Computed values

r²SCAN run on La2N3Zr in P-3m1, No. 164 finished: average DOS within approximately ±0.2 eV of the Fermi level = 0.237 states/eV per atom, direction-averaged ωp = 4.748 eV, unscreened plasma energy in the basal plane = 4.801 eV, Drude plasma energy ħω_p along the c axis = 4.642 eV, ⟨ρλ⟩ (orientational average) = 17.08 10⁻¹⁶ Ω m², (ρλ)_ab = 16.82 10⁻¹⁶ Ω m²
r²SCAN run on 4H-SiC in P63mc, +0.5% biaxial strain in the (10-10) plane (remark: without LO-TO splitting) finished: maximum zone-center phonon frequency (no LO-TO splitting) = 918 cm-1 [measured: unstrained SiC (3C (zinc blende), F-43m): highest zone-centre phonon = 797.5 cm⁻¹ (292 K, FTIR reflectance)]
r2SCAN+rVV10 run on beta-krypton difluoride in P42/mnm, No. 136, at 2 gigapascals (remark: without LO-TO splitting) finished: maximum zone-center phonon frequency (no LO-TO splitting) = 531 cm-1
HSE run on Ga3MgPt in I4mm, No. 107 finished: atomic volume = 18 A^3/atom
HSE run on ScZn2Zr in P4/mmm, No. 123 finished: formation energy from the elements = -0.3 eV per atom
HSE run on Ge3S2Se2Sn3Te2 in Cm, No. 8 (remark: doubtful: it relaxed to a cell whose proportions differ from the given one's by over 8%) finished: computed bandgap = 0.8 eV
PET-OMat-S (machine-learned potential) run on As4Ga2PSb3 in Imm2, No. 44 finished: formation energy from the elements = 0.1 eV per atom
r²SCAN run on B2 RhTi in Pm-3m, No. 221 finished: atomic volume = 15 A^3/atom [measured: RhTi (P4/mmm): volume = 14.95 Å³/atom (diffraction)]
HSE06+D3(BJ) run on BGaP2 in R3m, No. 160 finished: computed bandgap = 1.1 eV
rVV10 run on HfZr2Se3Te3 in P31m finished: average DOS within approximately ±0.4 eV of the Fermi level = 0.274 states/eV per atom, VRH shear modulus G = 19.71 GPa, VRH-averaged elastic modulus E = 48.88 GPa, highest Γ-point phonon frequency of the simulation cell = 216.6 cm-1, energy of mixing ΔE_mix (reference states: ZrSeTe and HfSeTe, both in space group P3m1) = -0.116 meV per atom, ν_VRH = 0.240
PET-OMat-S (machine-learned potential) run on rhombohedral bismuth finished: atomic volume = 37 A^3/atom [measured: volume = 35.07 Å³/atom (78 K, diffraction)]
GGA-PBEsol run on F6HfSr in R-3m, No. 166 finished: formation energy from the elements = -3.8 eV per atom